{"formula": "K2AgBr3", "sg": "P-3m1, #164", "xc": "DFT-PBEsol", "theoretical minimum direct band gap [eV]": 2.391}
{"formula": "In2GaAlN4", "sg": "Cm, #8", "xc": "DFT-r2SCAN", "theoretical minimum direct band gap [eV]": 1.111}
{"formula": "Al3As2Sb", "sg": "P3m1, #156", "case": "+0.5% biaxial strain parallel to (0001)", "xc": "PBE0@PBE", "theoretical minimum direct band gap [eV]": 1.679}
{"formula": "alpha-cristobalite-like carbon dioxide", "sg": "P41212, #92", "xc": "PBEsol+D3", "theoretical minimum direct band gap [eV]": 6.799}
{"formula": "Al3GaO6", "sg": "R3, #146", "xc": "HSE06@PBE", "theoretical minimum direct band gap [eV]": 6.360, "observed": "Al3GaO6 (alloy, R-3c): band gap 7.88 eV (film, XPS energy-loss onset)"}
{"formula": "NaLiCu2Se2", "sg": "P4mm, #99", "xc": "DFT-HSE06", "theoretical minimum direct band gap [eV]": 1.530}
{"formula": "AlInN2", "sg": "P4/nmm", "xc": "DFT-PBEsol", "theoretical minimum direct band gap [eV]": 1.575, "observed": "Al0.5In0.5N (alloy, wurtzite, P63mc): optical gap 2.56 eV (film, sputtered on sapphire, degenerate n-type 10^20-10^21 cm-3, Burstein-Moss shifted)"}
{"formula": "chalcopyrite MgSiN2", "sg": "I-42d", "case": "-2.25% uniaxial strain along [110]", "xc": "PBE+D3(BJ)", "theoretical minimum direct band gap [eV]": 3.797, "observed": "MgSiN2 (Pna21): smallest direct gap 6.35 eV (film, optical transmittance)"}
{"formula": "CsRbSnF6", "sg": "P3m1, #156", "xc": "GW (G₀W₀@PBE)", "theoretical minimum direct band gap [eV]": 9.322}
{"formula": "GaN5O14", "sg": "I-4, #82", "case": "+4.5% biaxial strain parallel to (001)", "xc": "HSE06@PBE", "theoretical minimum direct band gap [eV]": 3.766}
{"formula": "HfZr2SiO8", "sg": "I-4, #82", "case": "under an applied pressure of 15 GPa", "xc": "HSE06@PBE", "theoretical minimum direct band gap [eV]": 6.426}
{"formula": "La3YO6", "sg": "R-3, #148", "case": "-3% biaxial strain parallel to (0001)", "xc": "HSE06@PBE", "theoretical minimum direct band gap [eV]": 5.606}